Calculated properties

Compound  Space group  Theory  Result  experiment
D022 TiAl$_3$  -  GGA-PBEsol  elastic constant C13 48.68 GPa; elastic constant C33 228.1 GPa; elastic constant C44 98.38 GPa; Poisson's ratio (Hill average) 0.175; longitudinal speed of sound in a polycrystal 8.267 km/s; transverse speed of sound in a polycrystal 5.187 km/s  C13 = 45.5 GPa (tetragonal, single crystal), C33 = 217.5 GPa (tetragonal, single crystal), C44 = 92 GPa (tetragonal, single crystal), Poisson's ratio = 0.196 (ultrasonic pulse echo)
L10 AuCu  P4/mmm  GGA-PBEsol  density of states within about 0.2 eV of the Fermi level 0.308 states/eV per atom; mean Fermi velocity 10.67 10⁵ m/s; Drude plasma energy (mean over directions) 8.259 eV; Drude plasma energy (in the basal plane) 8.211 eV; Drude plasma energy (along c) 8.353 eV; resistivity times mean free path, ρλ (mean over directions) 8.230 10⁻¹⁶ Ω m²  -